DFT results

According to DFT (PBE), CaMg2 in P63/mmc has an a-axis length of 6.237 Å and a c-axis length of 10.084 Å. Experimentally, it has a = 6.239, c = 10.146 Å (hexagonal).
At the r2SCAN meta-GGA level, L12 Rh3Zr in #221 shows an a-axis length of 3.931 Å. Experimentally, it has a = 3.927 Å.
According to optB88-vdW, wurtz-stannite ZnCu2SiS4 has an a-axis length of 7.371 Å, a length of lattice vector b of 6.466 Å and a c-axis length of 6.174 Å. As measured, ZnCu2SiS4 (Pmn21) has a = 7.437, b = 6.4, c = 6.139 Å (single crystal, 296 K, single-crystal X-ray diffraction, on the paper's own axes).
According to revTPSS, KDP-type NH6AsO4 has an a-axis length of 7.602 Å and a c-axis length of 8.233 Å. Experimentally, it has a = 7.702, c = 7.715 Å (diffraction).
According to revPBE, Ce15B8N25 in #167 has an a-axis length of 14.233 Å and a c-axis length of 20.999 Å. As measured, it has a = 14.5, c = 21.155 Å (diffraction).
According to optB86b-vdW, orthorhombic GaLaO3 in #62 has an a-axis length of 5.530 Å, a length of lattice vector b of 7.820 Å and a c-axis length of 5.534 Å. When it is measured, a = 5.49, b = 7.771, c = 5.523 Å (diffraction, on the paper's own axes).
At the BEEF-vdW level, C14 Al2Zr in #194 shows an a-axis length of 5.291 Å and a c-axis length of 8.758 Å. In the lab, it shows a = 5.282, c = 8.748 Å (Zn2Mg type).
According to PBE+U, Mo2Bi2O9 in #14 has an a-axis length of 12.036 Å, a length of lattice vector b of 10.994 Å, a c-axis length of 17.093 Å and an angle between the a and c axes of 134.50 °.
According to DFT (PBE), vysotskite (PdS) in P42/m has an a-axis length of 6.514 Å and a c-axis length of 6.670 Å. Experimentally, PdS (P42/m) has a = 6.443, c = 6.623 Å (tetragonal).
At the BLYP level, BiSeI in #62 (remark: it relaxed far from the starting structure) shows an a-axis length of 10.718 Å, a length of lattice vector b of 4.445 Å and a c-axis length of 14.133 Å. In the lab, BiSeI (Pnma) shows a = 8.697, b = 4.221, c = 10.574 Å (293 K, diffraction, on the paper's own axes).
At the PBE+D3 level, orthorhombic CaH2 shows an a-axis length of 5.795 Å, a length of lattice vector b of 3.519 Å and a c-axis length of 6.678 Å. Experimentally, CaH2 (Pnma) has a = 5.995, b = 3.598, c = 6.806 Å (293 K, diffraction, on the paper's own axes).
At the AM05 level, chalcopyrite AlAgSe2 shows an a-axis length of 5.929 Å and a c-axis length of 11.058 Å. When AlAgSe2 (I-42d) is measured, a = 5.968 Å.
According to PBE0, antifluorite Na2S has an a-axis length of 6.522 Å. In the lab, it shows a = 6.539 Å (antifluorite).
According to revPBE+D3, Th3P4-type Zr3N4 has an a-axis length of 6.697 Å. In experiments on it, a = 6.74 Å (powder).
At the revPBE level, OsSb2 in Pnnm shows an a-axis length of 6.035 Å, a length of lattice vector b of 6.789 Å and a c-axis length of 3.270 Å. Measurements on it find a = 5.912, b = 6.653, c = 3.196 Å (diffraction, on the paper's own axes).
According to rVV10, vacancy-ordered double perovskite SnCs2I6 has an a-axis length of 11.657 Å. As measured, it has a = 11.628 Å (cubic, powder, 298 K, XRD Rietveld refinement).
At the optB88-vdW level, A15 GaCr3 shows an a-axis length of 4.581 Å. Measurements on it find a = 4.645 Å (Cr3Si type).
According to OFR2, PdTe2 in #164 has an a-axis length of 4.038 Å and a c-axis length of 5.135 Å. In experiments on it, a = 4.035, c = 5.129 Å (Cd(OH)2 (C6) type, single crystal, X-ray diffraction).
According to DFT-LDA, orthorhombic AlGdO3 has an a-axis length of 5.250 Å, a length of lattice vector b of 7.352 Å and a c-axis length of 5.181 Å. When AlGdO3 (Pnma) is measured, a = 5.305, b = 7.449, c = 5.254 Å (295 K, diffraction, on the paper's own axes).
According to r2SCAN+U, NiBaF4 in #36 has an a-axis length of 4.171 Å, a length of lattice vector b of 14.468 Å and a c-axis length of 5.801 Å. As measured, NiBaF4 (Cmc21) has a = 4.14 Å (on the paper's own axes).
At the DFT (PBEsol) level, InBiBa2Se5 in #36 shows an a-axis length of 4.299 Å, a length of lattice vector b of 18.948 Å and a c-axis length of 13.069 Å. Experimentally, it has a = 4.328, b = 19.117, c = 13.181 Å (293 K, diffraction, on the paper's own axes).
At the r2SCAN meta-GGA level, Ga3Sc5 in #193 shows an a-axis length of 8.079 Å and a c-axis length of 5.944 Å. Experimentally, Ga3Sc5 (P63/mcm) has a = 8.067, c = 6.036 Å (Si3Mn5 type).
According to revPBE, hexagonal ReB2 has an a-axis length of 2.921 Å and a c-axis length of 7.513 Å. As measured, it has a = 2.899, c = 7.493 Å (synchrotron powder XRD).
According to DFT (PBE), Au2Zr in #139 has an a-axis length of 3.596 Å and a c-axis length of 8.849 Å. Experiment gives it a = 3.544, c = 8.732 Å (MoSi2 type).